DFT results

formula, space group, system, functional, remark, result, measured
NaSrSbCl6, #149, in the NaCaSbCl6 lattice, hybrid DFT (HSE06), -, calculated energy gap 4.2 eV, -
C6F8O4, P-1, at 6 GPa, r2SCAN+D3(BJ), -, average volume per atom 9 Å3/atom, -
Ag4Ge, P4/nbm, -, PET-OMAD-S (machine-learned potential), -, bulk elastic modulus 97 GPa, -
Cs2CeBr6, #164, -, SG4, without LO-TO splitting, highest-frequency Γ mode without LO–TO splitting 197 1/cm, -
Li2GeSe3, #44, -, AM05, -, E_form -0.8 eV/atom, -
AgIn4, #166, -, HSEsol, -, calculated energy gap 0.0 eV, -
Sr3Ga, #123, -, hybrid DFT (HSE06), -, calculated energy gap 0.0 eV, -
BaSrPb2Se4, P2/m, -, DFT (PBEsol), -, E_form -1.3 eV/atom, -
La4Zn4Mg3In, #6, -, PET-OMat-S (machine-learned potential), -, lowest optical-branch frequency at the BZ center (negative for an imaginary mode) 44.03 1/cm, -
Al2GaP2As, I4mm, +1% biaxial strain in the (110) plane, MS-PBEl, -, average volume per atom 17 Å3/atom, -
Si2H7NS, #9, "(001) biaxial strain, ε = +0.75%", hybrid DFT (HSE06), -, calculated energy gap 4.0 eV, -
Ni, #229, -, CHGNet 0.3.0 (machine-learned potential), -, average volume per atom 11 Å3/atom, Ni (Fm-3m): volume = 10.94 Å³/atom (diffraction)